DFT results

Sc$_2$Mg$_5$O$_8$ (space group I4/mmm, tetragonal), temperature: 300 by r²SCAN => κ$_{ph}$ ∥ c (300 K, BTE, r2SCAN) 10.07 W/mK, lattice thermal conductivity enhancement on isotopic purification at 300 K (r2SCAN) 1.2 %
KInSb3P (space group Pnma), temperature: 300 by r²SCAN => κ$_{ph}$ ∥ c (300 K, BTE, r2SCAN) 0.79 W/mK
SnAs2 (space group Pbam), temperature: 300 by r2SCAN+rVV10 => κ$_{ph}$ ∥ c (300 K, BTE, r2SCAN) 16.71 W/mK
RbRaYWO6 (space group F-43m), temperature: 300 by r²SCAN => κ$_{ph}$ ∥ c (300 K, BTE, r2SCAN) 5.02 W/mK
Be$_3$GeAs$_2$Te$_2$ (space group P$\bar{4}$m2, tetragonal), temperature: 300 by r²SCAN => κ$_{ph}$ ∥ c (300 K, BTE, r2SCAN) 22.78 W/mK, lattice thermal conductivity enhancement on isotopic purification at 300 K (r2SCAN) 28.1 %
Al$_2$BeO$_4$ (space group Fd$\bar{3}$m, cubic), temperature: 300 by r²SCAN => κ$_{ph}$ ∥ c (300 K, BTE, r2SCAN) 35.06 W/mK [measured: Al2BeO4 (alexandrite, Pnma): thermal conductivity 0.23 W/(cm K) (300 K)]
InAuO$_2$ (space group R$\bar{3}$m, rhombohedral), temperature: 300 by r2SCAN+rVV10 => κ$_{ph}$ ∥ c (300 K, BTE, r2SCAN) 35.50 W/mK
ZnSi$_2$Te (space group R3m, rhombohedral), temperature: 300 by r2SCAN+rVV10 => κ$_{ph}$ ∥ c (300 K, BTE, r2SCAN) 15.24 W/mK
scheelite YLiF$_4$, temperature: 300 by r²SCAN => κ$_{ph}$ ∥ c (300 K, BTE, r2SCAN) 6.78 W/mK [measured: thermal conductivity 5.8 W/(m K) (single crystal, along c)]
IrRu$_3$Sb$_9$Te$_3$ (space group R3, rhombohedral), temperature: 300, grain: 50 by r²SCAN => κ$_{ph}$ ∥ c (300 K, BTE, r2SCAN) 12.66 W/mK, κ$_L$/κ$_L$,bulk for a grain size of 50 nm (r2SCAN, 300 K) 29 %
CaAs$_2$O$_6$ (space group P6$_3$/mcm, hexagonal), temperature: 300 by r²SCAN => κ$_{ph}$ ∥ c (300 K, BTE, r2SCAN) 8.33 W/mK
NbAu$_2$CuTe$_4$ (space group P$\bar{4}$2m, tetragonal), temperature: 300 by r²SCAN => κ$_{ph}$ ∥ c (300 K, BTE, r2SCAN) 2.59 W/mK
BP (space group P6$_3$mc, hexagonal), temperature: 300 by r²SCAN => κ$_{ph}$ ∥ c (300 K, BTE, r2SCAN) 253.51 W/mK [measured: BP (F-43m): thermal conductivity 540 W/(m K)]
V$_2$Zn$_3$O$_8$ (space group R$\bar{3}$m, rhombohedral), temperature: 300 by r²SCAN => κ$_{ph}$ ∥ c (300 K, BTE, r2SCAN) 4.22 W/mK, lattice thermal conductivity enhancement on isotopic purification at 300 K (r2SCAN) 0.6 %
MoWS$_4$ (space group Pmma, orthorhombic), temperature: 300 by r2SCAN+rVV10 => κ$_{ph}$ ∥ c (300 K, BTE, r2SCAN) 74.56 W/mK, relative increase in κ$_{ph}$ at T = 300 K with all elements monoisotopic (r²SCAN including dispersion forces) 12.6 %
cristobalite-type BAsO$_4$ (space group I$\bar{4}$, tetragonal), temperature: 300, grain: 20 by r²SCAN => κ$_{ph}$ ∥ c (300 K, BTE, r2SCAN) 37.00 W/mK
AlAsO$_4$ (space group Cmmm, orthorhombic), temperature: 300 by r²SCAN => κ$_{ph}$ ∥ c (300 K, BTE, r2SCAN) 69.15 W/mK
B4 ZnO, temperature: 300 by r²SCAN => κ$_{ph}$ ∥ c (300 K, BTE, r2SCAN) 53.00 W/mK, r2SCAN-calculated κ$_{ph}$/CLTE at T = 300 K 11.61 MW/m [measured: thermal conductivity 55 W/(m K) (along c, 295 K, time-domain thermoreflectance)]
Tl2CuZnScTe4 (space group R3m), temperature: 300 by r²SCAN => κ$_{ph}$ ∥ c (300 K, BTE, r2SCAN) 0.35 W/mK
MoGeSi (space group P3212), temperature: 300 by r²SCAN => κ$_{ph}$ ∥ c (300 K, BTE, r2SCAN) 12.02 W/mK, lattice thermal conductivity enhancement on isotopic purification at 300 K (r2SCAN) 6.2 %
AgP$_2$ (space group P2$_1$/c, monoclinic), temperature: 300 by r²SCAN => κ$_{ph}$ ∥ c (300 K, BTE, r2SCAN) 1.57 W/mK [measured: thermal conductivity 1.2 W/(m K) (polycrystal, 295 K, less the electrons' part, lattice part of the measured thermal conductivity)]
W$_3$Mg$_2$O$_8$ (space group P6$_3$mc, hexagonal), temperature: 300 by r²SCAN => κ$_{ph}$ ∥ c (300 K, BTE, r2SCAN) 11.28 W/mK
VTaCs$_6$Te$_8$ (space group Pmn2$_1$, orthorhombic), temperature: 300 by r2SCAN+rVV10 => κ$_{ph}$ ∥ c (300 K, BTE, r2SCAN) 0.18 W/mK
Co$_3$FeW$_2$Ti$_2$CaNaAs$_6$ (space group Pm, monoclinic), temperature: 300 by r²SCAN => κ$_{ph}$ ∥ c (300 K, BTE, r2SCAN) 2.47 W/mK
BaSrSi (space group Pnma), temperature: 300 by r²SCAN => κ$_{ph}$ ∥ c (300 K, BTE, r2SCAN) 1.30 W/mK
Ba2CdSe3 (space group Pnma), temperature: 300 by r2SCAN+rVV10 => κ$_{ph}$ ∥ c (300 K, BTE, r2SCAN) 1.05 W/mK
InGaTe2 (space group R3m), temperature: 300 by r2SCAN+rVV10 => κ$_{ph}$ ∥ c (300 K, BTE, r2SCAN) 1.26 W/mK
Cu2BeTiSe4 (space group P-42m), temperature: 300 by r²SCAN => κ$_{ph}$ ∥ c (300 K, BTE, r2SCAN) 7.13 W/mK
BeZn$_2$O$_3$ (space group Cmc2$_1$, orthorhombic), temperature: 300 by r²SCAN => κ$_{ph}$ ∥ c (300 K, BTE, r2SCAN) 21.87 W/mK
SnPbGeTe$_3$ (space group Cm, monoclinic), temperature: 300 by r2SCAN+rVV10 => κ$_{ph}$ ∥ c (300 K, BTE, r2SCAN) 1.09 W/mK
SnGaNaP$_2$ (space group P6$_3$mc, hexagonal), temperature: 300 by r2SCAN+rVV10 => κ$_{ph}$ ∥ c (300 K, BTE, r2SCAN) 1.63 W/mK
InPbSeI (space group R3m, rhombohedral), temperature: 300 by r2SCAN+rVV10 => κ$_{ph}$ ∥ c (300 K, BTE, r2SCAN) 0.57 W/mK